DFT results

formula; symmetry; system; method; remark; result; experiment
HfSnSi2O8; I-4m2; -1.5% uniaxial strain along [001]; HSE06@PBE; -; calculated energy band gap 4.85 eV; -
4H-silicon carbide; -; under biaxial strain of +2% in the (11-20) plane, other dimensions fixed; GFN1-xTB (tight binding); -; "strain energy 13.76 meV atom⁻¹; avg. in-plane stress (+ = tension) 9.383 GPa"; -
Hf3Zr5N8; P3m1, No. 156; -; MACE-MPA-0 (machine-learned potential); -; formation energy from the elements -1.73 eV atom⁻¹; -
Li2SrTa2S7; I4/mmm; -; PBEsol; -; formation energy from the elements -1.17 eV atom⁻¹; -
rock-salt titanium nitride; Fm-3m, No. 225; -; RPBE; -; mean atomic volume 9.8 Å³/atom; volume = 9.51 Å³/atom (diffraction)
BiSbSe3; -; sheet, both in-plane lattice constants changed by +1.5%; PET-OMAD-S+D3(BJ) (machine-learned potential); -; "strain energy 2.626 meV atom⁻¹; average in-plane stress (tensile positive) 0.981 N/m"; -
Ga3AlO6; R3, No. 146; +3.6% [11-20] uniaxial strain; SevenNet-l3i5 (machine-learned potential); -; mean atomic volume 9.9 Å³/atom; -
ZnTe; F-43m; -2% biaxial strain in the (110) plane; LDA; -; mean atomic volume 26.7 Å³/atom; unstrained ZnTe (F-43m): volume = 28.08 Å³/atom (diffraction)
AlSc3O6; R3, No. 146; -3% [0001] uniaxial strain; PBE; doubtful; CBM effective mass 2.87 m₀; -
Fe3AlH; Pm-3m, No. 221; non-spin-polarized; PBE; -; mean density of states in a window of roughly ±0.4 eV centred on EF 1.712 states/eV per atom; -
RuIr3O8; R-3; -2.4% biaxial strain in the (0001) plane, other dimensions held; PBE; doubtful; mean density of states in a window of roughly ±0.4 eV centred on EF 0.574 states/eV per atom; -
Ti2CN; P4/mmm, No. 123; under biaxial strain of +1.5% in the (100) plane, other dimensions fixed; LAK; -; "mean density of states in a window of roughly ±0.2 eV centred on EF 0.310 states/eV per atom; mean Fermi speed 6.223 10⁵ m/s"; -
Ga2PCl; R-3m, No. 166; -; LDA; -; mean density of states in a window of roughly ±0.2 eV centred on EF 0.343 states/eV per atom; -
CsCl-type MgPd; -; -; LDA (VWN); -; calculated energy band gap 0.00 eV; -
Ti2RuAl3; I-4m2, No. 119; -1.2% biaxial strain parallel to (001); PET-OMat-S (machine-learned potential); -; "strain energy 2.341 meV atom⁻¹; avg. in-plane stress (+ = tension) -2.045 GPa"; -
In4AlSbAs4; Cm, No. 8; -; SevenNet-l3i5 (machine-learned potential); -; formation energy from the elements -0.25 eV atom⁻¹; -
LiBiI4; C2/m; -; MACE-MPA-0+D3(BJ) (machine-learned potential); -; "GH 8.22 GPa; polycrystalline Young's modulus (Hill) 20.64 GPa; Poisson's ratio (Voigt–Reuss–Hill average) 0.256"; -
W2CrAlN2; P4mm, No. 99; under biaxial strain of -1.5% in the (001) plane, other dimensions fixed; PBEsol; -; "average distance from each atom to its closest neighbor 2.151 Å; distance from tungsten to the closest atom in its first coordination shell 2.048 Å; maximum distance from W to its first-shell neighbors 2.191 Å"; -
beta-quartz silica; -; under an applied pressure of 4 GPa; r2SCAN; -; relative enthalpy ΔH vs. the P63/mmc polymorph -90.42 meV atom⁻¹; -
vacancy-ordered double perovskite Cs2SnCl6; Fm-3m; -1% biaxial strain in the (110) plane; PBE; -; CBM effective mass 0.67 m₀; -
ZrOS; F-43m; -; MACE-MPA-0 (machine-learned potential); -; mean atomic volume 16.1 Å³/atom; ZrOS (P213): volume = 15.40 Å³/atom (diffraction)
Al2GaNSb2; P3m1, No. 156; -; PBEsol; -; mean density of states in a window of roughly ±0.2 eV centred on EF 0.273 states/eV per atom; -
EuGeS3; P-1, No. 2; -; PBE+U; -; magnetic moment per atom 1.40 μB per atom; -
TiCoSi; P-62m, No. 189; -; optB88-vdW; -; mean density of states in a window of roughly ±0.2 eV centred on EF 0.737 states/eV per atom; -